tetragonal perovskite potassium niobium oxide, uniaxial strain ε = +0.8% along [100] / CHGNet 0.3.0+D3(BJ) (machine-learned potential) / atomic volume 13 Å3/atom [experimental value: unstrained KNbO3 (P4mm): volume = 12.98 Å³/atom (diffraction)]
trigonal WMoN2 [P3m1] / DFT-r2SCAN / atomic volume 12 Å3/atom